DFT results

formula	symmetry	system	method	remark	result	measured
GeS	-	atomically thin sheet	PBEsol	doubtful	b-axis lattice constant 4.028 Å	-
CuSn4	Ccce	+1.5% biaxial strain in the (010) plane	PBEsol	doubtful: the k-mesh, or the interpolation on it, may be too coarse	b-axis lattice constant 11.62 Å; density ρ 7.563 g cm⁻³; average nearest-neighbor distance 2.763 Å; shortest Cu nearest-neighbour distance 2.763 Å; longest Cu–neighbour distance in the first coordination sphere 2.792 Å; relative change in the (010) interplanar spacing -1.673 %	-
monoclinic ordered Sn0.25Si0.75O2	C2	-	PBEsol	doubtful	b-axis lattice constant 7.182 Å	-
GeMoAs2F4	Amm2	-	PBE+D3(BJ)	doubtful	b-axis lattice constant 8.761 Å; c 6.308 Å	-
orthorhombic AlB2Sb3	Fmm2	-	rev-vdW-DF2	doubtful	b-axis lattice constant 7.335 Å	-
orthorhombic Sr2BiTaO6	Amm2	at 4.5 GPa	PBEsol	doubtful	b-axis lattice constant 6.230 Å; longest Bi–neighbour distance in the first coordination sphere 2.301 Å	-
InGa3O6	Cm	-	PBEsol	-	b-axis lattice constant 3.156 Å; density ρ 6.100 g cm⁻³; average nearest-neighbor distance 1.886 Å; interaxial angle β in the conventional cell 107.7 deg	-
orthorhombic MoCTe	Cmc2_1	-	PBE+D3(BJ)	doubtful	b-axis lattice constant 14.02 Å	-
monoclinic CuGaBr4	C2/m	under uniaxial strain of -1% in the [010] direction	PBE+D3(BJ)	-	b-axis lattice constant 3.716 Å; c 6.498 Å; density ρ 5.091 g cm⁻³; average nearest-neighbor distance 2.562 Å; shortest Cu nearest-neighbour distance 2.636 Å; longest Cu–neighbour distance in the first coordination sphere 2.646 Å	-
orthorhombic AuCuSn8	C222	under uniaxial strain of -2% in the [100] direction	PBEsol	doubtful: the k-mesh, or the interpolation on it, may be too coarse	b-axis lattice constant 11.82 Å; c 6.434 Å; density ρ 8.375 g cm⁻³; average nearest-neighbor distance 2.771 Å; shortest Au nearest-neighbour distance 2.859 Å; longest Au–neighbour distance in the first coordination sphere 2.873 Å	-
NbVO5	Pmn21	-	PBE	doubtful	b-axis lattice constant 4.126 Å	-
ZrMoSe4	-	atomically thin sheet, in-plane uniaxial ε = +1%, ⊥ shortest lattice translation	PBEsol	-	b-axis lattice constant 6.067 Å	-
monoclinic CuInCl4	P2/m	-	PBE+D3(BJ)	-	b-axis lattice constant 3.718 Å; c 6.400 Å; density ρ 3.859 g cm⁻³; average nearest-neighbor distance 2.529 Å; interaxial angle β in the conventional cell 91.73 deg	-
monoclinic ordered Sc2Se1.5Te1.5	C2	-	PBEsol	-	b-axis lattice constant 6.761 Å; c 6.948 Å; density ρ 5.291 g cm⁻³; average nearest-neighbor distance 2.715 Å; interaxial angle β in the conventional cell 110.8 deg; shortest Te nearest-neighbour distance 2.838 Å	-
monoclinic BaTiO3	Pm	+1% isotropic strain within the (001) plane	PBEsol	-	b-axis lattice constant 4.008 Å; density ρ 5.998 g cm⁻³	unstrained BaTiO3 (phase not stated): density 6.02 g/cm³ (with 0.45 wt% Fe2O3)
Cd2SnZnO4	Amm2	at 8 GPa	PBE+D3(BJ)	-	b-axis lattice constant 6.887 Å; density ρ 7.639 g cm⁻³; average nearest-neighbor distance 2.142 Å; shortest O nearest-neighbour distance 2.038 Å; relative volume change -7.349 %	-
monoclinic AgGaSSe	Pm	-2.25% isotropic strain within the (010) plane	PBE+D3(BJ)	-	b-axis lattice constant 3.867 Å; c 10.17 Å; density ρ 6.487 g cm⁻³; average nearest-neighbor distance 2.499 Å; shortest Ag nearest-neighbour distance 2.472 Å; relative change in the (010) interplanar spacing 2.146 %	-
orthorhombic AuO2	Fmmm	-	r²SCAN+rVV10	doubtful: two programs disagree under rev-vdW-DF2	b-axis lattice constant 6.518 Å; c 9.495 Å	-
orthorhombic ordered Ga0.125Al0.875	Cmmm	under uniaxial strain of -1% in the [010] direction	PBEsol	-	b-axis lattice constant 11.26 Å; density ρ 3.288 g cm⁻³	-
orthorhombic CoO	Cmc2_1	-	PBE	doubtful	b-axis lattice constant 5.369 Å	-
HCl phase III	-	-	rev-vdW-DF2	-	b-axis lattice constant 4.908 Å; c 5.121 Å; density ρ 1.617 g cm⁻³; average nearest-neighbor distance 1.326 Å	b = 5.082 Å (powder, 92.4 K, X-ray diffraction, on the paper's own axes), density 1.507 g/cm³ (rhombic, 81 K)
orthorhombic CsAuTe	Pmma	-3.6% isotropic strain within the (001) plane	PBEsol	-	b-axis lattice constant 5.194 Å; c 7.509 Å; density ρ 6.821 g cm⁻³; average nearest-neighbor distance 2.984 Å; relative change in the (001) interplanar spacing 3.635 %	CsAuTe (Pmma): a = 6.211, b = 5.327, c = 7.172 Å (diffraction, on the paper's own axes)
CsAlH4	Cmc21	-	PBE	doubtful	b-axis lattice constant 15.35 Å	-
orthorhombic LuSi	Cmcm	-	r2SCAN	-	b-axis lattice constant 10.23 Å	-
orthorhombic MgScLuO4	Aem2	at 6 GPa	PBE	doubtful	b-axis lattice constant 5.353 Å; c 11.10 Å; average Lu-site bond length (4 nearest neighbors) 2.150 Å	-
monoclinic PbSiCSn	Cm	at 1 GPa	PBEsol	-	b-axis lattice constant 3.210 Å; average nearest-neighbor distance 2.257 Å; shortest C nearest-neighbour distance 1.859 Å; longest C–neighbour distance in the first coordination sphere 1.891 Å	-
orthorhombic AuCuO	Cmme	-	LDA	doubtful	b-axis lattice constant 6.843 Å; longest O–neighbour distance in the first coordination sphere 2.023 Å	-
Ga2B2N3Sb	Pmm2	at 2 GPa	rev-vdW-DF2	doubtful	b-axis lattice constant 6.015 Å	-
orthorhombic CoPbH3	Cmcm	+1.2% isotropic strain within the (010) plane	rVV10	doubtful	b-axis lattice constant 13.92 Å; shortest H nearest-neighbour distance 0.901 Å	-
monoclinic SrSnO2	P2_1/m	-	rev-vdW-DF2	doubtful	b-axis lattice constant 4.430 Å; c 7.032 Å	-
KCuH2O2	C2	-	PBEsol	doubtful	b-axis lattice constant 6.085 Å	-
orthorhombic YGaSe2H2	Pmm2	-	PBEsol	doubtful	b-axis lattice constant 3.889 Å; average nearest-neighbor distance 2.241 Å	-